Computed values

According to DFT (PBEsol), NiFeMnO4 (Imma, #74) (at 2.5 GPa) has a length of lattice vector a of 5.793 Å, a lattice constant b of 5.800 Å, a lattice parameter c of 8.104 Å, a calculated density of 5.695 g cm⁻³, a mean NN distance of 1.903 Å and a minimum first-shell distance around Fe of 1.872 Å. According to r2SCAN meta-GGA, ordered HgS0.25Se0.75 (P3m1, #156) has a length of lattice vector a of 4.332 Å, a lattice parameter c of 14.19 Å, a calculated density of 7.714 g cm⁻³, a mean NN distance of 2.639 Å, a minimum first-shell distance around Hg of 2.577 Å and a maximum first-shell Hg–neighbour separation r_max of 2.695 Å. According to DFT (PBE), Au6NiRb4Si2 (R-3m, #166) has a length of lattice vector a of 6.602 Å and a lattice parameter c of 26.94 Å. Measurements on NbAs (I41md) find a = 3.449, c = 11.665 Å and a density of 7.93 g/cm³ (tetragonal). According to DFT (PBEsol), NbAs (I41md) has a length of lattice vector a of 3.440 Å, a lattice parameter c of 11.60 Å, a calculated density of 8.124 g cm⁻³, a mean NN distance of 2.603 Å, a minimum first-shell distance around Nb of 2.603 Å and a maximum first-shell Nb–neighbour separation r_max of 2.609 Å. In experiments on MnTe (hexagonal, P63/mmc) at ambient pressure, the density is 6 g/cm³ (298 K). In experiments on MnTe (α, NiAs type, P63/mmc) at ambient pressure, a = 4.143 Å (293 K). At the DFT (PBEsol) level, MnTe (P6_3/mmc, #194) (at 4 GPa) shows a length of lattice vector a of 3.861 Å, a lattice parameter c of 6.033 Å, a calculated density of 7.784 g cm⁻³, a mean NN distance of 2.691 Å, a minimum first-shell distance around Mn of 2.691 Å and a maximum first-shell Mn–neighbour separation r_max of 3.017 Å. At the DFT (PBE) level, TlPdYO4 (I4mm, #107) shows a length of lattice vector a of 3.981 Å, a lattice parameter c of 11.90 Å, a calculated density of 8.165 g cm⁻³ and a mean NN distance of 2.167 Å. At the DFT (PBEsol) level, ordered Si0.5Ge0.5 (R3m, #160) (+1.6% biaxial strain in the (0001) plane) shows a length of lattice vector a of 7.981 Å, a lattice parameter c of 9.567 Å, a calculated density of 3.803 g cm⁻³, a mean NN distance of 2.403 Å, a minimum first-shell distance around Ge of 2.409 Å and a maximum first-shell Ge–neighbour separation r_max of 2.468 Å. Measurements on unstrained NbLiO3 (R3c) find a density of 4.65 g/cm³ (single crystal, 298 K). According to DFT (PBEsol), NbLiO3 (C2/m, #12) (-0.8% uniaxial strain along [100]) has a length of lattice vector a of 4.979 Å, a lattice constant b of 9.649 Å, a lattice parameter c of 5.034 Å, a calculated density of 4.149 g cm⁻³, a mean NN distance of 1.968 Å and a minimum first-shell distance around Li of 2.048 Å. According to DFT (PBEsol), GaB3As2Sb2 (P3m1, #156) (+1.6% uniaxial strain along [0001]) has a length of lattice vector a of 3.666 Å, a lattice parameter c of 12.48 Å, a calculated density of 5.665 g cm⁻³, a mean NN distance of 2.189 Å, a minimum first-shell distance around As of 2.097 Å and a maximum first-shell As–neighbour separation r_max of 2.357 Å. According to PBE+U, Cr7LiO12 (Im-3, #204) has a length of lattice vector a of 7.423 Å. Measurements on unstrained Ga7Te10 (R32) find a = 14.323, c = 17.855 Å (diffraction). At the DFT (PBE) level, Ga7Te10 (R32) (-1% biaxial strain in the (0001) plane) shows a length of lattice vector a of 14.56 Å, a lattice parameter c of 18.23 Å, a calculated density of 5.249 g cm⁻³, a mean NN distance of 2.631 Å, a minimum first-shell distance around Te of 2.589 Å and a maximum first-shell Te–neighbour separation r_max of 2.708 Å. According to DFT (PBEsol), Al4RuOs (C2/m, #12) has a length of lattice vector a of 8.925 Å, a lattice constant b of 3.141 Å, a lattice parameter c of 6.277 Å, a calculated density of 8.047 g cm⁻³, a mean NN distance of 2.588 Å and a β (conventional cell) of 110.6 deg.